Formula & Space group & System & Theory & Remark & Result & experiment \\
\hline
NiAs-type AlP & P63/mmc & (0001) biaxial strain, ε = +1% & DFT (r2SCAN) & without LO-TO splitting & maximum zone-center phonon frequency (no LO-TO splitting) 458 cm⁻¹ & - \\
Ge2 Nb1 Si2 Ti1 & C2 & - & LAK & - & density of states within about 0.2 eV of the Fermi energy 0.248 states/eV per atom & - \\
Cu1 Mn6 Pt5 & Pmmm & (010) biaxial strain, ε = -2.4% & DFT-PBEsol & - & net magnetization 2.10 μB per atom & - \\
Ge1 Ni2 Pd2 Si3 & Pm & (010) biaxial strain, ε = -2.4% & DFT-PBE & - & density of states within about 0.2 eV of the Fermi energy 0.266 states/eV per atom; mean in-plane stress σ∥ (positive = tensile) -2.789 GPa & - \\
Ge2 Hf1 O6 Zr1 & P4/mmm & - & DFT-PBEsol & doubtful: it includes the strain energy of another functional's geometry & enthalpy of formation -2.12 eV per atom & - \\
C2 Nb3 Ti1 & Cm & - & DFT-PBEsol & - & ρ 7.195 g/cc; average nearest-neighbor distance ⟨dNN⟩ 2.129 Å; a 10.64 Å; b-axis lattice constant 3.136 Å; c 5.259 Å; lattice angle β of the conventional cell 112.7 deg & - \\
Ge1 Si13 & R3 & - & PET-OMAD-S (machine-learned potential) & - & average volume per atom 20.2 A^3/atom & - \\
Al1 N1 & - & - & GLLB-SC & - & theoretical energy gap 6.29 eV & band gap 6.2 eV (adamantine, 300 K) \\
Au1 Cl4 Cs2 & I4/mmm & - & DFT-PBE & - & density of states within about 0.2 eV of the Fermi energy 0.373 states/eV per atom & - \\
hcp Re & P63/mmc & - & PET-OMat-S (machine-learned potential) & - & average volume per atom 15.0 A^3/atom & volume 14.71 Å³/atom (diffraction) \\
cubic perovskite CaTiO3 & - & at 12 GPa & DFT-PBEsol & - & average volume per atom 10.7 A^3/atom & CaTiO3 (Pnma) at ambient pressure: volume 11.17 Å³/atom (298 K, diffraction) \\
Ga1 Mg6 Sb1 & P-6m2 & - & DFT-PBE & - & enthalpy of formation -0.11 eV per atom & - \\
Al5PAs4 & R3m & - & MACE-MPA-0 (machine-learned potential) & - & enthalpy of formation -0.51 eV per atom & - \\
hcp Ni & P63/mmc & - & SevenNet-0 (machine-learned potential) & without LO-TO splitting & maximum zone-center phonon frequency (no LO-TO splitting) 324 cm⁻¹ & - \\
rock salt NiO & - & +1.5% (001) biaxial strain, out-of-plane dimension fixed & rev-vdW-DF2 & not the ground state & average nearest-neighbor distance ⟨dNN⟩ 2.076 Å; minimum distance from Ni to its nearest neighbors 2.076 Å; d_max from Ni to its first coordination shell 2.107 Å & - \\
Ge1 N8 Si5 & Cc & (001) biaxial strain, ε = +2% & DFT (LDA) & - & theoretical direct band gap 3.876 eV & - \\
PtMnO4 & Cmmm & - & DFT (r2SCAN) & doubtful: it includes the strain energy of another functional's geometry & enthalpy of formation -1.29 eV per atom & - \\
Ag1 Li1 O3 Si1 & Pmm2 & - & DFT-PBE & - & ρ 4.045 g/cc; average nearest-neighbor distance ⟨dNN⟩ 1.784 Å; a 2.924 Å; b-axis lattice constant 10.35 Å; c 5.179 Å; average nearest-neighbor distance at the 3-coordinate Si site 1.656 Å & - \\
Co1 Ni2 Pt1 Si4 & Pm & (001) biaxial strain, ε = +1% & DFT-PBEsol & - & density of states within about 0.2 eV of the Fermi energy 0.285 states/eV per atom; strain energy per atom 2.500 meV/atom; mean in-plane stress σ∥ (positive = tensile) 3.167 GPa & - \\
C1 In1 Ti1 Zr1 & P-6m2 & - & DFT-PBEsol & - & enthalpy of formation -0.75 eV per atom & - \\
C5 Si4 Sn1 & P3m1 & - & PET-MAD-S 1.6 (machine-learned potential) & - & enthalpy of formation 0.00 eV per atom & - \\
Ni8 Pb3 Sr3 & Pnnm & - & DFT-PBE & - & net magnetization 0.00 μB per atom & - \\
Cd2 S1 Se1 & P3m1 & - & PET-OMat-S+D3(BJ) (machine-learned potential) & - & average volume per atom 26.9 A^3/atom & - \\
W2SSe3 & P3m1 & -2.4% biaxial strain in the (0001) plane & rev-vdW-DF2 & - & out-of-plane strain normal to (0001) 1.097 % & - \\